Calculated properties

Formula & Symmetry & Case & Functional & Remark & Volume [Å³ per atom] & observed \\
\hline
Sn$_2$Pb$_2$SSe$_3$ & #156 & at 3 GPa & DFT (r2SCAN) & - & 31.9 & - \\
NaLi$_3$H$_4$Se$_4$ & #3 & - & DFT-PBEsol & - & 19.0 & - \\
InAlS$_3$ & #194 & -1% biaxial strain in the (10-10) plane & DFT-PBEsol & - & 20.2 & - \\
Sb$_8$Se$_5$STe$_6$ & #8 & +1.5% uniaxial strain along [100] & r2SCAN+D3(BJ) & - & 29.8 & - \\
ordered PbS$_{0.25}$Se$_{0.25}$Te$_{0.5}$ & #99 & - & DFT (r2SCAN) & - & 31.7 & - \\
Cd2SeTe & P3m1 & +2% biaxial strain in the (11-20) plane & hybrid DFT (HSE06) & - & 32.8 & - \\
AgCu8 & R-3 & - & DFT-PBEsol & - & 12.0 & - \\
Cs2AgIrCl6 & Fm-3m, No. 225 & - & hybrid DFT (HSE06) & - & 27.3 & - \\
NbO2 & Fm-3m & - & vdW-DF3-opt2 & - & 10.3 & NbO2 (I41/a): volume 11.69 Å³/atom (diffraction) \\
SnSTe & #39 & - & r2SCAN+rVV10 & - & 27.9 & - \\
WTiO$_4$ & #109 & +1.6% biaxial strain in the (001) plane & DFT (r2SCAN) & - & 11.1 & - \\
Cd2STe & R3m & R3m order with 12% unlike pairs & Stillinger-Weber (force field) & - & 29.1 & - \\
VTe$_3$ & #63 & at 2 GPa & r2SCAN+D3(BJ) & - & 23.6 & - \\
Ti$_4$Si$_2$SnPb & #10 & - & MS0 & - & 19.0 & - \\
Sr$_2$NbN$_3$ & #15 & - & hybrid DFT (HSE06) & - & 17.6 & - \\
Sr2PtAuAl12 & I4/mmm & - & r2SCAN+SOC & - & 20.1 & - \\
Pd2CuSn4 & R-3m & +2% biaxial strain in the (11-20) plane & PET-MAD-S 1.6 (machine-learned potential) & - & 21.1 & - \\
PtCu$_5$Al$_4$ & #156 & -1.2% biaxial strain in the (0001) plane & SevenNet-l3i5 (machine-learned potential) & - & 13.7 & - \\
Ag$_6$CdAl & #123 & - & DFT-PBEsol & - & 16.8 & - \\
Cu$_4$Zn$_3$ & #71 & - & hybrid DFT (HSE06) & - & 12.9 & - \\
K$_4$NaLiB$_2$P$_4$ & #8 & at 1 GPa & PET-OMAD-S (machine-learned potential) & - & 24.1 & - \\
MgCdHg2Se4 & R3m & R3m order with 10% unlike pairs & DFT-PBEsol & - & 28.1 & - \\
CIF$_3$ & #36 & - & HSE06+D3 & doubtful: two programs disagree under rev-vdW-DF2 & 21.5 & - \\
AgAlTe$_2$ & #38 & - & DFT-PBEsol & doubtful: it relaxed to a cell whose proportions differ from the given one's by over 8% & 30.3 & AgAlTe2 (I-42d): volume 29.31 Å³/atom (diffraction) \\